Computed values

Q: What does rVV10 give for VHfS2Se2 (P-3m1, no. 164)?
A: The unit cell dimension a is 3.575 Å, the unit cell dimension c is 11.94 Å, the density is 5.673 g/cm3 and the mean nearest-neighbor separation is 2.552 Å.

Task: estimate the DFT (r2SCAN) result for anti-La2O3-type Mg3N2.
Answer: unit cell dimension a 3.413 Å, unit cell dimension c 5.640 Å, density 2.945 g/cm3 and mean nearest-neighbor separation 2.118 Å
Experiment gives Mg3N2 (Ia-3) a density of 2.7 g/cm³.

Task: estimate the r2SCAN+rVV10 result for CaPb2B6O12 (R-3, no. 148).
Answer: unit cell dimension a 7.055 Å, unit cell dimension c 16.98 Å, density 4.842 g/cm3, mean nearest-neighbor separation 1.511 Å, smallest first-neighbour distance of boron 1.331 Å and d_max from B to its first coordination shell 1.400 Å

Q: What does DFT (PBEsol) give for WFeSr2O6 (Fm-3m, no. 225) (non-spin-polarized) (remark: doubtful)?
A: The unit cell dimension a is 7.719 Å, the density is 7.380 g/cm3 and the mean nearest-neighbor separation is 2.088 Å.

Q: What does rev-vdW-DF2 give for Se (C2/c)?
A: The unit cell dimension a is 13.96 Å, the cell parameter along the b axis is 10.57 Å, the unit cell dimension c is 8.710 Å, the density is 4.441 g/cm3, the mean nearest-neighbor separation is 2.381 Å and the lattice parameter β (conventional cell) is 113.2 degrees.
As measured, Se (hexagonal, P3121) has a density of 4.8 g/cm³ (300 K).

Task: estimate the DFT (r2SCAN) result for GaPt5As (P4/mmm, no. 123).
Answer: unit cell dimension a 3.954 Å, unit cell dimension c 7.061 Å, density 16.84 g/cm3 and mean nearest-neighbor separation 2.603 Å

Q: What does hybrid DFT (HSE06) give for Sr2V2O7 (C2/m)?
A: The unit cell dimension a is 7.594 Å, the cell parameter along the b axis is 9.782 Å, the unit cell dimension c is 5.019 Å, the density is 3.538 g/cm3, the mean nearest-neighbor separation is 1.838 Å and the lattice parameter β (conventional cell) is 101.6 degrees.

Q: What does DFT (r2SCAN) give for MgTi2O4 (Fd-3m) (-1.2% biaxial strain in the (111) plane)?
A: The unit cell dimension a is 8.430 Å, the density is 4.083 g/cm3, the mean nearest-neighbor separation is 1.969 Å, the smallest first-neighbour distance of titanium is 2.041 Å, the d_max from Ti to its first coordination shell is 2.045 Å and the strain along the (111) plane normal is 1.225 %.
Experimentally, unstrained MgTi2O4 (spinel, Fd-3m) has a = 8.474 Å (powder) and a density of 4.05 g/cm³ (pycnometry).

Q: What does DFT (r2SCAN) give for Sr3N2 (C2/m, no. 12) (uniaxial strain ε = -3% along [100])?
A: The unit cell dimension a is 15.46 Å, the cell parameter along the b axis is 4.121 Å, the unit cell dimension c is 10.18 Å, the density is 4.539 g/cm3, the mean nearest-neighbor separation is 2.536 Å and the smallest first-neighbour distance of nitrogen is 2.457 Å.

Task: estimate the hybrid DFT (HSE06) result for Cd6Cs3Rb3AsP5 (P31m, no. 157) (uniaxial strain ε = -2.25% along [1-100]).
Answer: unit cell dimension a 7.604 Å, unit cell dimension c 11.25 Å, density 4.528 g/cm3, mean nearest-neighbor separation 2.947 Å, smallest first-neighbour distance of cesium 3.836 Å and d_max from Cs to its first coordination shell 3.940 Å

Q: What does DFT (PBEsol) give for ZnPdSc2 (Fm-3m, no. 225)?
A: The unit cell dimension a is 6.573 Å, the density is 6.122 g/cm3 and the mean nearest-neighbor separation is 2.846 Å.

Q: What does DFT (r2SCAN) give for TiPdGe (P-62m) (-1% uniaxial strain along [1-100])?
A: The unit cell dimension a is 6.547 Å, the unit cell dimension c is 3.736 Å, the density is 8.104 g/cm3, the mean nearest-neighbor separation is 2.553 Å, the smallest first-neighbour distance of germanium is 2.465 Å and the d_max from Ge to its first coordination shell is 2.728 Å.
Experimentally, unstrained TiPdGe (P-62m) has a = 6.603, c = 3.7 Å (293 K, diffraction).